First-principles data

- KAlTe2 (I4/mcm): G0W0+BSE n at 589 nm including e–h interaction 2.607
- zinc blende MgSe, +1% biaxial strain in the (110) plane: HSE06+BSE n at 589 nm including e–h interaction 2.455 [experiment: unstrained MgSe (phase not stated): refractive index 2.48 (at 589 nm)]
- N₂OSi₂ (Cmc2₁), +0.8% biaxial strain in the (100) plane: G0W0+BSE n at 589 nm including e–h interaction 1.850 [experiment: unstrained N2OSi2 (sinoite, Cmc21): refractive index 1.855 (at 589 nm, middle principal value)]
- GaO₆Sc₃ (P3̄m1): G0W0+BSE n at 589 nm including e–h interaction 2.062
- BrH₄P (P4/nmm), +1.5% shear strain between [100] and [001]: HSE06+BSE n at 589 nm including e–h interaction 2.203
- 10H-SiC (P3m1), -0.5% biaxial strain in the (10-10) plane: HSE06+BSE n at 589 nm including e–h interaction 2.638 [experiment: unstrained SiC (phase not stated): refractive index 2.63 (at 633 nm)]
- In3AlO6 (P-6m2), +1.6% uniaxial strain along [11-20]: G0W0+BSE n at 589 nm including e–h interaction 1.993
- CClN (Pmmn), at 3 GPa: G0W0+BSE n at 589 nm including e–h interaction 1.720
- Cs2CaBr2I2 (I4/mmm): HSE06+BSE n at 589 nm including e–h interaction 1.952
- Ba₃BrCl₅ (Amm2): HSE06+BSE n at 589 nm including e–h interaction 1.977
- AlB₂N₃ (Imm2), at 20 GPa: HSE06+BSE n at 589 nm including e–h interaction 2.165
- La₂O₃ (Pnma): HSE06+BSE n at 589 nm including e–h interaction 2.156 [experiment: La2O3 (P-3m1): refractive index 2.03 (at 589 nm)]
- NaLiSe (P42/mmc): HSE06+BSE n at 589 nm including e–h interaction 2.418
- CGa₄O₄ (Cmc2₁): HSE06+BSE n at 589 nm including e–h interaction 2.078
- IO₂PbSb (Cmcm): G0W0+BSE n at 589 nm including e–h interaction 2.723
- rock salt MgO, +1.5% uniaxial strain along [111]: HSE06+BSE n at 589 nm including e–h interaction 1.857 [experiment: unstrained MgO (Fm-3m): refractive index 1.74 (at 589 nm)]
- Ga₂HfMgO₆ (R3), +2.4% uniaxial strain along [11-20], other dimensions held: HSE06+BSE n at 589 nm including e–h interaction 2.086
- tetragonal SiS2 (I-42d), -1.6% biaxial strain in the (100) plane: HSE06+BSE n at 589 nm including e–h interaction 2.535
- Ca3ZnO4 (Cmmm), -2.4% uniaxial strain along [001], other dimensions held: HSE06+BSE n at 589 nm including e–h interaction 2.088
- Ca2CdI6 (P-31m): HSE06+BSE n at 589 nm including e–h interaction 2.217
- GeMg₂O₄ (Fd3̄m), -3% uniaxial strain along [001]: G0W0+BSE n at 589 nm including e–h interaction 1.758 [experiment: unstrained GeMg2O4 (Fd-3m): refractive index 1.769 (powder, at 589 nm, grain immersion in white light)]
- In₃O₈ScZn₂ (R3̄m): HSE06+BSE n at 589 nm including e–h interaction 2.103
- Ba2Ga2O5 (C2/m): HSE06+BSE n at 589 nm including e–h interaction 2.039
- CdHf₂Mg₂O₈Zn (Imm2), on the lattice of Mg2ZnCdPt2O8: HSE06+BSE n at 589 nm including e–h interaction 1.982